Task: estimate the r2SCAN+U result for LiNi3AlO5 in C2/m.
Answer: calculated least direct gap 3.58 eV

Q: What does HSE give for double perovskite NaLa2RuO6?
A: The calculated least direct gap is 2.82 eV.

Q: What does HSE give for α-GeTe in R3m?
A: The calculated least direct gap is 0.96 eV.

Task: estimate the HSE result for Ca2(O2)F2 in C2/m.
Answer: calculated least direct gap 6.32 eV

Q: What does HSE06+D3 give for hexagonal zinc telluride in P63mc?
A: The calculated least direct gap is 2.46 eV, the calculated band gap with spin-orbit coupling is 2.14 eV, the density is 5.81 g/cm³ and the energy above competing phases is 7 meV/atom.
Measurements on ZnTe (P63mc) find a band gap of 2.3 eV (nanostructure, micro-photoluminescence of single nanowires at room temperature). Measurements on ZnTe (zincblende, F-43m) find a density of 5.636 g/cm³.

Q: What does HSE give for YAlTe3 in Ama2?
A: The calculated least direct gap is 1.65 eV.

Task: estimate the HSE result for wurtzite beryllium monoxide in P63mc.
Answer: calculated least direct gap 9.58 eV
Experiment gives it a band gap of 10.6 eV (wurtzite).

Task: estimate the HSE result for Li3PaS4 in P2/c.
Answer: calculated least direct gap 2.83 eV

Q: What does HSE give for LaBO3 in Pnma?
A: The calculated least direct gap is 6.72 eV and the calculated band gap with spin-orbit coupling is 6.68 eV.

Task: estimate the HSE result for Ta2O3(TeO3)2 in P21/c.
Answer: calculated least direct gap 4.74 eV and calculated band gap with spin-orbit coupling 4.61 eV

Task: estimate the HSE result for AgCdVO4 in Cmcm.
Answer: calculated least direct gap 3.83 eV

Task: estimate the HSE result for HfVO4 in P2/c.
Answer: calculated least direct gap 2.94 eV

Q: What does HSE give for NaSi2N3 in Cmc21?
A: The calculated least direct gap is 5.89 eV.

Task: estimate the HSE result for K2GeSe3 in P-1.
Answer: calculated least direct gap 2.79 eV and calculated band gap with spin-orbit coupling 2.67 eV

Task: estimate the HSE result for Cs2Te2 in Pbam.
Answer: calculated least direct gap 1.92 eV

Q: What does HSE give for MgInGaTe4 in I-4?
A: The calculated least direct gap is 2.16 eV and the calculated band gap with spin-orbit coupling is 1.85 eV.